tetragonal Ni<sub>6</sub>AlSi (P4/mmm); revTPSS; atomic volume 10.6 Å³/atom
CuAg3In4S8 (Pm); SevenNet-0+D3(BJ) (machine-learned potential); atomic volume 23.4 Å³/atom
orthorhombic BaSrHfZrO<sub>6</sub> (Pmmm); DFT-PBEsol; atomic volume 14.2 Å³/atom
monoclinic InGaO<sub>3</sub> (Cm); SevenNet-0 (machine-learned potential); atomic volume 12.7 Å³/atom [observed: InGaO3 (P63/mmc): volume = 11.42 Å³/atom (diffraction)]
cubic Yb<sub>4</sub>SeS<sub>3</sub> (Pm-3m); PET-OMat-S (machine-learned potential); atomic volume 20.4 Å³/atom
monoclinic TiIrSi<sub>2</sub> (P2<sub>1</sub>/m); DFT-PBEsol; atomic volume 14.0 Å³/atom
cubic NiRu<sub>3</sub> (Pm-3m); DFT-PBEsol; atomic volume 12.7 Å³/atom
tetragonal TaRuN (P4/nmm); DFT-PBE; atomic volume 12.2 Å³/atom
cubic ZnCdAl<sub>4</sub>O<sub>8</sub> (F-43m); DFT-PBE; atomic volume 10.3 Å³/atom
triclinic GeCSi<sub>4</sub> (P-1); PET-OMAD-S (machine-learned potential); atomic volume 16.6 Å³/atom
orthorhombic Ga<sub>5</sub>PAs<sub>2</sub>Sb<sub>2</sub> (Imm2); PET-MAD-S 1.6 (machine-learned potential); atomic volume 24.5 Å³/atom
cubic CsRb<sub>3</sub>H<sub>4</sub> (Pm-3m); PBE+D3; atomic volume 28.4 Å³/atom
hexagonal MnFe<sub>3</sub> (P-6m2); SevenNet-0 (machine-learned potential); atomic volume 10.8 Å³/atom
cubic CdZn<sub>3</sub>Se<sub>4</sub> (P-43m); PET-OMat-S (machine-learned potential); atomic volume 25.1 Å³/atom
gamma-P<sub>3</sub>N<sub>5</sub>; MACE-MPA-0+D3(BJ) (machine-learned potential); atomic volume 9.2 Å³/atom [observed: volume = 9.25 Å³/atom (diffraction)]
monoclinic Ga<sub>8</sub>P<sub>7</sub>Sb (Cm); DFT-PBE; atomic volume 21.9 Å³/atom
BiSb5Te5Se (P3m1); DFT (LDA); atomic volume 30.5 Å³/atom
tetragonal Sr<sub>4</sub>Hf<sub>3</sub>ZrO<sub>12</sub> (P4/m); SevenNet-0 (machine-learned potential); atomic volume 14.0 Å³/atom
KAgO2 (P21/c); DFT-PBEsol; atomic volume 15.0 Å³/atom
monoclinic Bi<sub>2</sub>Sb<sub>2</sub>SeTe<sub>5</sub> (Cm); PBE+D3(BJ); atomic volume 31.6 Å³/atom
monoclinic Ti<sub>3</sub>CrN<sub>4</sub> (C2/m); SevenNet-0 (machine-learned potential); atomic volume 9.4 Å³/atom
tetragonal TlGaTe<sub>2</sub> (I4/mcm); DFT-PBE; atomic volume 32.3 Å³/atom [observed: volume = 30.48 Å³/atom (diffraction)]
orthorhombic HgZn<sub>2</sub>Se<sub>3</sub> (Imm2); RPBE; atomic volume 27.5 Å³/atom
monoclinic In<sub>5</sub>GaTe<sub>2</sub>Se<sub>4</sub> (Cm); PET-OMat-S+D3(BJ) (machine-learned potential); atomic volume 30.3 Å³/atom